DFT results

gallium aluminum arsenide (Ga7AlAs8) in No. 42, iron substitutional on gallium (FeGa) (site 1 of 3), on 1 of 21 sublattice sites
functional: r²SCAN
lattice constant a: 8.015 Å
lattice constant b: 16.02 Å
lattice constant c: 11.33 Å
mean distance from the doped site to its 4 nearest neighbours: 2.429 Å
change in volume per atom: -0.064 %

ZnIn2SnO6 in R3, Ge substituting for Sn, 1 in 7
functional: r²SCAN
lattice constant a: 5.381 Å
lattice constant c: 14.29 Å
mean distance from the doped site to its 6 nearest neighbours: 1.941 Å
change in volume per atom: -0.929 %

2H-CuAlO2 in P63/mmc, As substituting for Al, 1 in 8
functional: HSE06
lattice constant a: 2.911 Å
lattice constant c: 11.32 Å
mean distance from the doped site to its 6 nearest neighbours: 2.075 Å
change in volume per atom: 4.238 %

samarium thallium selenide (SmTlSe2) in No. 166
functional: PBEsol
lattice constant a: 4.238 Å
lattice constant c: 22.21 Å
density: 7.395 g/cm³
mean distance to the nearest neighbour: 2.992 Å
shortest distance between two atoms: 2.908 Å
experimental value: a = 4.27, c = 23.1 Å (α-NaFeO2 type); SmTlSe2 (monoclinic): density 6.94 g/cm³ (X-ray)

intermetallic HfZrGa6 in No. 123
functional: r²SCAN
lattice constant a: 4.046 Å
lattice constant c: 8.288 Å

gallium aluminum nitride (GaAl3N4) in No. 121, carbon substitutional on nitrogen (CN), on 1 of 20 sublattice sites
functional: r²SCAN
lattice constant a: 4.412 Å
lattice constant c: 8.835 Å
mean distance from the doped site to its 4 nearest neighbours: 1.971 Å
change in volume per atom: 0.876 %

VNbCSn in P-3m1
functional: r²SCAN
lattice constant a: 3.192 Å
lattice constant c: 13.36 Å

Ga2Al4AsSb5 in No. 156
functional: r²SCAN
lattice constant a: 4.303 Å
lattice constant c: 21.04 Å

titanium hafnium molybdenum carbide (Ti2Hf2MoC5) in No. 166, zirconium substitutional on hafnium (ZrHf), on 1 of 8 sublattice sites
functional: r²SCAN
lattice constant a: 3.154 Å
lattice constant c: 38.69 Å
mean distance from the doped site to its 6 nearest neighbours: 2.291 Å
change in volume per atom: 0.242 %

gallium aluminum antimonide (Ga4AlSb5) in No. 119, germanium substitutional on antimony (GeSb) (site 1 of 3), on 1 of 15 sublattice sites
functional: r²SCAN
lattice constant a: 4.320 Å
lattice constant c: 30.58 Å
mean distance from the doped site to its 4 nearest neighbours: 2.470 Å
change in volume per atom: -1.508 %

WSeTe in No. 59
functional: r2SCAN+rVV10
lattice constant a: 3.420 Å
lattice constant b: 13.86 Å
lattice constant c: 5.916 Å

lithium niobate-type magnesium metatitanate, gold substitutional on titanium (AuTi), on 1 of 8 sublattice sites
functional: r²SCAN
lattice constant a: 5.091 Å
lattice constant c: 13.79 Å
mean distance from the doped site to its 3 nearest neighbours: 2.062 Å
change in volume per atom: 1.244 %

lanthanum ruthenium gallium boride (LaRu2Ga2B) in No. 123
functional: r²SCAN
lattice constant a: 4.197 Å
lattice constant c: 5.630 Å

intermetallic Y4Pd3Cu in No. 25, lanthanum substitutional on yttrium (LaY) (next to 7 Pd), on 1 of 16 sublattice sites
functional: r²SCAN
lattice constant a: 3.775 Å
lattice constant b: 4.532 Å
lattice constant c: 10.47 Å
mean distance from the doped site to its 7 nearest neighbours: 3.047 Å
change in volume per atom: 0.892 %

intermetallic Ta8Pt in No. 69
functional: r²SCAN
lattice constant a: 4.667 Å
lattice constant b: 9.909 Å
lattice constant c: 13.69 Å

Cd4SeTe3 in Amm2
functional: r²SCAN
lattice constant a: 4.570 Å
lattice constant b: 9.135 Å
lattice constant c: 12.88 Å
density: 5.629 g/cm³
mean distance to the nearest neighbour: 2.752 Å
mean distance from Te to its 4 nearest neighbours: 2.826 Å

cesium calcium hydride (Cs2CaH4) in No. 139
functional: HSE06
lattice constant a: 4.607 Å
lattice constant c: 15.55 Å
density: 3.119 g/cm³
mean distance to the nearest neighbour: 2.553 Å
mean distance from Cs to its 9 nearest neighbours: 3.245 Å
experimental value: a = 4.597, c = 15.528 Å (diffraction)

lithium actinium phosphide (Li3AcP2) in No. 164
functional: HSE06
lattice constant a: 7.447 Å
lattice constant b: 4.300 Å
lattice constant c: 7.061 Å
density: 4.551 g/cm³
mean distance to the nearest neighbour: 2.670 Å
mean distance from P to its 4 nearest neighbours: 2.575 Å

BaCuZn2 in R-3m
functional: r²SCAN
lattice constant a: 4.297 Å
lattice constant c: 17.58 Å

intermetallic IrPt2 in No. 164, ruthenium substitutional on iridium (RuIr), on 1 of 9 sublattice sites
functional: r²SCAN
lattice constant a: 2.776 Å
lattice constant c: 6.698 Å
mean distance from the doped site to its 12 nearest neighbours: 2.734 Å
change in volume per atom: -0.159 %

beta-molybdenum digermanide in No. 139, beryllium substitutional on germanium (BeGe), on 1 of 18 sublattice sites
functional: r²SCAN
lattice constant a: 3.298 Å
lattice constant c: 8.196 Å
mean distance from the doped site to its 10 nearest neighbours: 2.669 Å
change in volume per atom: -1.233 %

magnesium scandium manganese oxide (MgSc2MnO6) in No. 148, calcium substitutional on magnesium (CaMg), on 1 of 4 sublattice sites
functional: r²SCAN
lattice constant a: 5.328 Å
lattice constant c: 13.28 Å
mean distance from the doped site to its 6 nearest neighbours: 2.224 Å
change in volume per atom: 3.388 %

Bi2S2Se, bromine substitutional on selenium (BrSe) in a sheet, on 1 of 7 sublattice sites
functional: r²SCAN
lattice constant a: 4.113 Å
height between the outermost atoms: 6.757 Å
mean distance from the doped site to its 6 nearest neighbours: 3.215 Å
change in area per atom: 1.717 %

rubidium lithium tin chloride (RbLiSnCl6) in No. 149
functional: HSE06
lattice constant a: 6.580 Å
lattice constant c: 7.355 Å
density: 2.552 g/cm³
mean distance to the nearest neighbour: 2.560 Å
mean distance from Cl to its 2 nearest neighbours: 2.516 Å